SrHfO3 (Pnma): calculated and measured properties

### Formation energy
| source | value | notes |
|---|---|---|
| PBE0 | -3.48 eV/atom | calculated |
| RPBE | -3.149 eV/atom | calculated |
| vdW-DF-cx | -3.514 eV/atom | calculated |
| r2SCAN+D4 | -3.698 eV/atom | calculated |
| revPBE+D3 | -3.352 eV/atom | calculated |
| r2SCAN+rVV10, corrected for spin-orbit coupling | -3.713 eV/atom | calculated |
| r2SCAN+D3 | -3.701 eV/atom | calculated |
| HSE06+D3 | -3.569 eV/atom | calculated |
| LDA | -3.711 eV/atom | calculated |
| PBEsol | -3.471 eV/atom | calculated |
| MS2 | -3.424 eV/atom | calculated |
| r2SCAN | -3.652 eV/atom | calculated |
| PBE | -3.33 eV/atom | calculated |
| HSE06 | -3.459 eV/atom | calculated |
| expt. | -1784 kJ/mol, or -3.697 eV/atom | formation enthalpy, 298 K, Kubaschewski's thermochemical tables |
| expt. | -426.26 kcal/mol, or -3.6969 eV/atom | formation enthalpy, 298 K |

### Young's modulus
| source | value | notes |
|---|---|---|
| r2SCAN | 243 GPa | calculated |
| HSE06 | 245 GPa | calculated |
| r2SCAN+rVV10 | 245 GPa | calculated |
| expt. | 220 GPa | perovskite, polycrystal, 91% dense |
| expt. | 194 GPa | perovskite |
| expt. | 219.8 GPa | polycrystal |